[MACE-MPA-0 (machine-learned potential)] WFeCo2P2 [Pmc21], -1.5% biaxial strain in the (001) plane: volume = 11.2 Å³ per atom
[r2SCAN] TiTaSiGe [Pmm2], -1% uniaxial strain along [010]: volume = 15.8 Å³ per atom
[PET-OMAD-S (machine-learned potential)] Mo6NiRh [Pm-3], ε_biax = -1% in the (110) plane: volume = 14.4 Å³ per atom
[GFN1-xTB (tight binding)] NbWSe4 [P-6m2], ε_biax = -3.6% in the (0001) plane: volume = 17.3 Å³ per atom
[MACE-MPA-0 (machine-learned potential)] Cd2AsBr [R3m]: volume = 32.9 Å³ per atom
[PBE] fluorite hafnium dihydride [Fm-3m]: volume = 8.8 Å³ per atom; vs observed: HfH2 (I4/mmm): volume 8.77 Å³/atom (diffraction)
[PBE] K2CdHgCl6 [P4/mmm], P = 3 GPa: volume = 27.0 Å³ per atom
[LDA] Sn5MgO6 [P4mm]: volume = 16.8 Å³ per atom
[r2SCAN] Pb5GeSi2 [Cm]: volume = 33.2 Å³ per atom
[LDA] Ga3AlN4 [Pm]: volume = 10.9 Å³ per atom
[r2SCAN] Si2GeSn [P3m1], -0.75% uniaxial strain along [1-100]: volume = 24.0 Å³ per atom
[PBE] ScTaReZn [F-43m]: volume = 16.8 Å³ per atom
[AM05] CuNiSeTe [R3m]: volume = 17.1 Å³ per atom
[PET-OMat-S (machine-learned potential)] CSi2 [P3m1]: volume = 12.5 Å³ per atom
[PET-MAD-S 1.6 (machine-learned potential)] 18R-ZnS [R3m], -0.5% uniaxial strain along [0001]: volume = 19.5 Å³ per atom; vs observed: unstrained ZnS (4-layer polytype, P63mc): volume 19.81 Å³/atom (diffraction)
[GFN1-xTB (tight binding)] B2NP [R3m], -2% biaxial strain in the (0001) plane: volume = 8.7 Å³ per atom
[PBEsol] PbZnTe2 [R-3m]: volume = 27.6 Å³ per atom
[PBE] KBaI3 [R-3]: volume = 53.9 Å³ per atom
[LDA] In2ClI [Amm2], uniaxially strained by -1.5% along [010]: volume = 30.3 Å³ per atom
[rev-vdW-DF2] GeBi4Te7 [P-3m1], uniaxially strained by -1% along [0001]: volume = 33.2 Å³ per atom
[Tersoff (force field)] diamond-cubic germanium [Fd-3m]: volume = 22.6 Å³ per atom; vs observed: volume 22.63 Å³/atom (diffraction)
[EAM (force field)] Ta3W2Pt5 [P4/mmm], -2.25% biaxial strain in the (001) plane (remark: doubtful: it relaxed to a cell whose proportions differ from the given one's by over 8%): volume = 16.3 Å³ per atom
[rVV10] HfPtS4 [P2/m], ε_biax = +1.5% in the (100) plane: volume = 21.4 Å³ per atom
[LDA] zinc blende mercury sulfide: volume = 24.7 Å³ per atom; vs observed: volume 25.05 Å³/atom (diffraction)
[r2SCAN+rVV10] Li2CaGeO4 (lithium calcium germanate) [I-42m], ε_biax = -1.5% in the (001) plane: volume = 10.7 Å³ per atom; vs observed: unstrained Li2CaGeO4 (I-42m): volume 10.89 Å³/atom (diffraction)
[MACE-MPA-0 (machine-learned potential)] ferroelectric lithium niobate, ε_biax = -0.75% in the (0001) plane: volume = 11.1 Å³ per atom; vs observed: unstrained LiNbO3 (R3c): volume 10.63 Å³/atom (293 K, diffraction)
[PBEsol] Zr3HfO8 [P-4m2]: volume = 11.0 Å³ per atom
[SevenNet-0 (machine-learned potential)] Al3BSb4 [P-43m], uniaxially strained by -1% along [001]: volume = 26.6 Å³ per atom
[PET-MAD-S 1.6 (machine-learned potential)] TaVO5 [P4/nmm]: volume = 13.2 Å³ per atom; vs observed: TaVO5 (Pnma): volume 16.19 Å³/atom (diffraction)
[PBEsol] CdZnMn4O8 [F222], ε_biax = +1.5% in the (001) plane: volume = 11.3 Å³ per atom
[LDA] ZrWSi4 [C2/m]: volume = 14.6 Å³ per atom
[PBE] SrCr2Co6P5 [Pmmn]: volume = 12.8 Å³ per atom